Calculated properties

Within DFT (r2SCAN), tetragonal FeNi2Cu in P4/mmm, No. 123 is found to have a 450 nm reflectance of 63 %, a 550 nm reflectance of 65 %, a 633 nm reflectance of 62 % and a 650 nm reflectance of 62 %.

monoclinic CrO(PO4) in Cc, No. 9 was studied in r²SCAN+U, where its electron DOS effective mass equals 23 m0, its conduction band effective density of states N_c at 300 K equals 2.8e+21 cm^-3, its energy separation to the next conduction band of the same spin equals 0.00 eV, its m_h* equals 4.2 m0, its hole density-of-states effective mass equals 3.8 m0 and its N_v at 300 K equals 1.9e+20 cm^-3.

Within DFT (r2SCAN), ScRu2Al in Imm2 is found to have a L* value of 78, an a* coordinate in CIELAB color space of -1, a colour coordinate b* of 1 and a chroma (C*_ab) of 1.

Within DFT (r2SCAN), monoclinic Cr3Se4 in C2/m (remark: metallic, and in good metals electrons carry most of the heat) is found to have an electronic thermal conductivity at 300 K from the Wiedemann–Franz law (PBEsol) of 12 W/mK, a Pugh ratio (K/G) of 1.93, a longitudinal elastic wave velocity (v_l) of 4.60 km/s, a sound velocity v_T (shear mode) of 2.55 km/s, a mean sound speed of 2.84 km/s, a Debye temperature θ_D of 311 K and a κ_L,min of 0.73 W/mK.

Within DFT (r2SCAN), monoclinic Cu2Zn3Ga in C2/m, No. 12 is found to have an unscreened Drude ħω_p of 7.40 eV, an unscreened plasma energy (minimum over polarisation directions) of 6.14 eV, a position of the lowest plasmon resonance of 13.60 eV, a plasmonic FOM (−Re ε/Im ε) at 633 nm of 0.24, a percentage of solar radiation absorbed by an opaque slab of 28 % and a daylight transmittance of a 10 nm film of 16 %.

trigonal LaGa2Ge2 in P-3m1, No. 164 was studied in DFT (r2SCAN) (remark: metallic, and in good metals electrons carry most of the heat), where its κ_e (Wiedemann–Franz, 300 K) equals 17 W/mK, its Pugh ratio (K/G) equals 2.20, its longitudinal elastic wave velocity (v_l) equals 4.20 km/s, its sound velocity v_T (shear mode) equals 2.23 km/s, its mean sound speed equals 2.49 km/s, its Debye temperature θ_D equals 262 K and its κ_L,min equals 0.60 W/mK.

triclinic OsBrCl4 in P-1, No. 2 was studied in r²SCAN+rVV10, where its average atomic basin volume of osmium from Bader analysis equals 13.5 Å³, its average atomic basin volume of bromine from Bader analysis equals 30.5 Å³ and its average atomic basin volume of chlorine from Bader analysis equals 26.7 Å³.

monoclinic Ca7Si3N2 in P2/m, No. 10 was studied in DFT (r2SCAN), where its ratio of absorption cross-section to particle volume for a small sphere suspended in water at wavelengths of 400 to 700 nm equals 11 μm²/μm³ and its ratio of absorption cross-section to particle volume for a small sphere suspended in water at wavelengths of 700 to 1350 nm equals 5.5 μm²/μm³.

orthorhombic In5Se5Br in Pmn2_1, No. 31 was studied in r²SCAN+rVV10, where its 5s orbital population per In atom (occupied states) equals 1.2, its DOS-weighted average of E − E_VBM over occupied In 5s states equals -5.02 eV, its 5p orbital population per In atom (occupied states) equals 1.5, its 4p orbital population per Se atom (occupied states) equals 4.5, its DOS-weighted average of E − E_VBM over occupied Se 4p states equals -2.84 eV and its 4p orbital population per Br atom (occupied states) equals 5.4.

Within DFT (r2SCAN), tetragonal Rb2AlHF4 in P4/mmm, No. 123 is found to have a calculated min. direct gap of 6.52 eV.

Within DFT (r2SCAN), tetragonal TiVFeRu in P4mm, No. 99 is found to have an ε_2^inter(0.5 eV) of 56, an ε_2^inter(0.75 eV) of 34, an ε_2^inter(1 eV) of 43, an ε_2^inter(1.25 eV) of 40, an ε_2^inter(1.5 eV) of 30 and an ε_2^inter(2 eV) of 29.

monoclinic Pd8SiBi2 in C2/m, No. 12 was studied in DFT (r2SCAN), where its principal component of the electric field gradient at the silicon site equals 4.10 ×10²¹ V/m², its asymmetry parameter of the electric field gradient at Si equals 0.14, its principal component of the electric field gradient at the bismuth site equals -22.1 ×10²¹ V/m², its asymmetry parameter of the electric field gradient at Bi equals 0.40, its size of the Bi NMR quadrupolar coupling C_Q equals 226 MHz and its highest zero-field quadrupole resonance frequency of the Bi nuclei equals 37.1 MHz.

La3CuGeSe7 in P63 was studied in r²SCAN+rVV10, where its Pugh ratio (K/G) equals 1.91, its longitudinal elastic wave velocity (v_l) equals 4.05 km/s, its sound velocity v_T (shear mode) equals 2.25 km/s, its mean sound speed equals 2.51 km/s, its Debye temperature θ_D equals 253 K and its κ_L,min equals 0.55 W/mK.

Within r²SCAN shifted to the HSE06 gap, ZnS in P3m1 is found to have a long-wavelength limit of the optical refractive index n_∞ of 2.28, a high-frequency dielectric constant of 5.20, a n(589 nm) of 2.37, a double refraction at long wavelengths of 0.006, an optical anisotropy Δn (589 nm) of 0.007 and an Abbe's number of 20. When ZnS (wurtzite, P63mc) is measured, the size of the birefringence is 0.02. When ZnS (zincblende, F-43m) is measured, the refractive index is 2.36 (single crystal, n0) and the electronic permittivity is 5.

NbVMn2 in Fm-3m was studied in DFT (r2SCAN), where its net magnetic moment μ equals 0.28 μ_B/atom.

BaCaLaBiO6 in P-1 was studied in DFT (r2SCAN), where its average Bader charge of Ba equals 1.57 e, its average Bader charge of Ca equals 1.62 e, its average Bader charge of La equals 2.12 e, its average Bader charge of Bi equals 2.57 e and its average Bader charge of O equals -1.31 e.

rhombohedral FeInO3 in R-3, No. 148 was studied in r²SCAN+U shifted to the HSE06 gap, where its direct absorption onset at α = 1 μm⁻¹ equals 3.67 eV, its calculated optical absorption onset relative to E_g equals 0.19 eV, its direct absorption onset at α = 10 μm⁻¹ equals 4.15 eV, its direct absorption coefficient at 589 nm equals 0.00 per μm and its photovoltaic efficiency limit of a 0.5 μm film from direct optical transitions equals 0.7 %.

monoclinic C3H12Ga2N2Se7 in P2_1, No. 4 was studied in r²SCAN+rVV10, where its electron effective mass m* equals 1.70 m0.

Within r²SCAN+rVV10, orthorhombic KNa5Se3 in Cmcm, No. 63 is found to have a b-axis electron effective mass of 0.26 m0, a conduction-band effective mass along c of 0.27 m0 and an a-axis electron effective mass of 0.28 m0.

Within DFT (r2SCAN), monoclinic Cu5Au6Al in P2/m, No. 10 is found to have a principal component of the electric field gradient at the aluminum site of 0.37 ×10²¹ V/m², an asymmetry parameter of the electric field gradient at Al of 0.65, a size of the Al NMR quadrupolar coupling C_Q of 1.30 MHz and a highest zero-field quadrupole resonance frequency of the Al nuclei of 0.364 MHz.

tetragonal Sr2Cu2CoO2S2 in I4/mmm, No. 139 was studied in DFT (r2SCAN), where its principal component of the electric field gradient at the oxygen site equals 5.45 ×10²¹ V/m², its asymmetry parameter of the electric field gradient at O equals 0.77, its size of the O NMR quadrupolar coupling C_Q equals 3.38 MHz, its highest zero-field quadrupole resonance frequency of the O nuclei equals 0.928 MHz, its principal component of the electric field gradient at the sulfur site equals 0.90 ×10²¹ V/m² and its asymmetry parameter of the electric field gradient at S equals 0.96.

Within r²SCAN+rVV10, BaAg2OsCl8 in P-1 is found to have a shortest Os–Cl bond length of 2.31 angstrom, a shortest Ag–Cl bond length of 2.64 angstrom and a shortest Ba–Cl bond length of 3.11 angstrom.

Within DFT (r2SCAN), AgZnAl4 in C2/m is found to have a stiffness matrix element C46 of -13.3 GPa.

Within DFT (r2SCAN), PdInSn2 in P21/m is found to have a 5s orbital population per Sn atom (occupied states) of 1.5, a band center ε_5s − E_F of occupied Sn states of -7.01 eV, a 5p orbital population per Sn atom (occupied states) of 2.4 and a band center ε_5p − E_F of occupied Sn states of -3.64 eV.

Within DFT (r2SCAN), rhombohedral K2ZnSnF6 in R-3, No. 148 is found to have an effective mass of electrons in the (001) plane of 0.79 m0 and a conduction-band effective mass along c of 1.5 m0.

Within r²SCAN+rVV10, monoclinic Tl2InAlSe4 in C2, No. 5 is found to have an average Bader charge of Tl of 0.59 e, an average Bader charge of In of 1.14 e, an average Bader charge of Al of 2.22 e and an average Bader charge of Se of -1.13 e.

CaYAsS in R3m was studied in DFT (r2SCAN), where its energy separation between the two highest valence bands equals 0.00 eV.

Within DFT (r2SCAN), monoclinic Na2Zn(PO4)(OH) in P2_1/c, No. 14 is found to have a shortest H–O bond length of 0.98 angstrom, a shortest P–O bond length of 1.52 angstrom, a shortest Zn–O bond length of 1.93 angstrom and a shortest Na–O bond length of 2.28 angstrom.

tetragonal Ga2GeSb in I-42d, No. 122 was studied in r²SCAN+rVV10, where its ε_2^inter(3 eV) equals 5.9 and its ε_2^inter(5 eV) equals 10.

YPtAl5 in P4/mmm was studied in DFT (r2SCAN), where its modulus of rigidity equals 68.2 GPa, its elastic modulus (E) equals 167 GPa, its Poisson's ratio equals 0.23, its calculated density equals 5.45 g/cc, its bulk modulus under hydrostatic loading equals 102 GPa and its universal anisotropy index (5G_V/G_R + K_V/K_R − 6) equals 0.20.

C2H3AgN4 in C2/c was studied in r²SCAN+rVV10, where its atomic volume equals 10.0 Å^3/atom. When it is measured, the volume is 10.51 Å³/atom (298 K, diffraction).

tetragonal NbVSn in I4mm, No. 107 was studied in DFT (r2SCAN), where its ε_2^inter(3 eV) equals 21 and its ε_2^inter(5 eV) equals 12.